First-principles data

## PtAl4Sn (#123)
rev-vdW-DF2 results
formation energy: -0.38 eV/atom

## AgSn2Sb (#160)
optB88-vdW results
average DOS within approximately ±0.2 eV of the Fermi level: 0.489 states/eV per atom
mean magnitude of the group velocity on the Fermi surface: 8.367 10⁵ m/s

## TiRhAl2 (#99)
PET-OMat-S (machine-learned potential) results
isotropic shear modulus μ (Hill approximation): 54.35 GPa
polycrystalline Young's modulus (Hill): 142.6 GPa
elastic tensor component C11: 174.1 GPa
elastic tensor component C12: 121.5 GPa
elastic tensor component C13: 108.5 GPa
elastic tensor component C33: 132.7 GPa

## BaSrMg4In2Ga2 (#38)
HSE results
lowest optical phonon frequency at Γ (imaginary shown as negative): 63.79 cm^-1

## α-NSe, at 2 GPa
rVV10 results
lowest optical phonon frequency at Γ (imaginary shown as negative): 45.71 cm^-1

## In3Al3Sb2As4 (P3m1), at 4 GPa
HSE results
lowest optical phonon frequency at Γ (imaginary shown as negative): 29.77 cm^-1

## rhombohedral LaGaO3 (R-3c), +3.6% uniaxial strain along [1-100]
GGA-PBEsol results
direction-averaged optical dielectric constant: 5.138
long-wavelength index of refraction (isotropic average): 2.267

## Ba2Ge3Si (#187)
GGA-PBEsol results
computed E_gap: 0.00 eV

## BaCaAg2Sn2 (Imm2)
GGA-PBEsol results
remark: without LO-TO splitting
highest Γ-point phonon frequency: 161 cm^-1

## Al3Ga2Sb2As3 (#8)
GGA-PBEsol results
lowest optical phonon frequency at Γ (imaginary shown as negative): 50.31 cm^-1

## ZrTi3N2 (#38)
r2SCAN+D3(BJ) results
atomic volume: 13.1 Å³ per atom

## BaZrO3 (#167)
PET-OMAD-S (machine-learned potential) results
atomic volume: 14.6 Å³ per atom
lab value: BaZrO3 (Pm-3m): volume = 14.73 Å³/atom (diffraction)

## Al3InAs4 (#215), at 1.5 GPa
GGA-PBEsol results
static relative permittivity: 12.5

## In2Al5As6Sb (#160), -2.25% biaxial strain in the (0001) plane, other dimensions held
GGA-PBEsol results
remark: without LO-TO splitting
highest Γ-point phonon frequency: 378 cm^-1

## InGaNAs (P3m1)
r²SCAN results
atomic volume: 19.0 Å³ per atom

## Sc2CrAuC (P4/mmm), at 4 GPa
GGA-PBEsol results
magnetic moment: 0.31 Bohr magnetons per atom

## PdSi2 (#225)
r²SCAN results
lowest optical phonon frequency at Γ (imaginary shown as negative): 246.9 cm^-1

## RbPtO6Cl (#149), -0.5% uniaxial strain along [0001]
GGA-PBEsol results
atomic volume: 14.5 Å³ per atom

## CaIrO3-type MgGeO3, +2% biaxial strain in the (010) plane, other dimensions held
DD-RSH-CAM results
computed E_gap: 5.91 eV
lab value: unstrained MgGeO3 (Pbca): optical gap = 5.68 eV (polycrystal, 295 K, diffuse reflectance)

## TaIrCu4 (#216)
r²SCAN results
remark: without LO-TO splitting
highest Γ-point phonon frequency: 398 cm^-1

## YScCuNi (#216)
GGA-PBEsol results
lowest optical phonon frequency at Γ (imaginary shown as negative): 76.35 cm^-1
electron-phonon interaction constant lambda: 0.584
mean free path le of conduction electrons at room temperature: 3.705 nm

## NbWGe2Si2 (#65)
GGA-PBEsol results
atomic volume: 14.6 Å³ per atom

## ZrZnGe2 (#129)
HSE results
atomic volume: 17.2 Å³ per atom

## FeIr3 (#123), +2.25% biaxial strain in the (001) plane
HSE results
average DOS within approximately ±0.4 eV of the Fermi level: 0.711 states/eV per atom
ω_max(Γ) of the simulation cell: 212.9 cm^-1
largest single-site spin moment (m_max): 3.689 μB
E(ε) − E(0): 17.43 meV per atom
mean biaxial stress (tension positive): 8.960 GPa

## CuSn2 (R-3m), on the lattice of AuSn2
r2SCAN+rVV10 results
ρ × λ parallel to the c axis: 13.05 10⁻¹⁶ Ω m²

## Ca2VAsO7 (#8), +0.5% uniaxial strain along [100]
GGA-PBEsol results
atomic volume: 14.5 Å³ per atom

## K2CaMgAs2 (#115)
r²SCAN results
conduction-band effective mass: 0.20 m_0

## Hf2ZnCd (#123), on the lattice of Hf2ZnIn
HSE results
average DOS within approximately ±0.2 eV of the Fermi level: 0.678 states/eV per atom
mean magnitude of the group velocity on the Fermi surface: 4.416 10⁵ m/s

## CaO2 (#15), +3% uniaxial strain along [010]
GGA-PBEsol results
computed Eg (direct): 3.159 eV

## In3Al2P2Sb3 (R3m)
PET-OMAD-S (machine-learned potential) results
isotropic shear modulus μ (Hill approximation): 22.12 GPa
polycrystalline Young's modulus (Hill): 58.10 GPa
elastic tensor component C11: 81.72 GPa
elastic tensor component C12: 34.75 GPa
elastic tensor component C13: 33.56 GPa
elastic tensor component C33: 101.7 GPa

## half-Heusler ScPtSb
r2SCAN50 results
computed E_gap: 2.68 eV

## Cd3Zn2Se2Te3 (#160), -0.75% biaxial strain in the (0001) plane
PET-OMat-S (machine-learned potential) results
remark: without LO-TO splitting
highest Γ-point phonon frequency: 207 cm^-1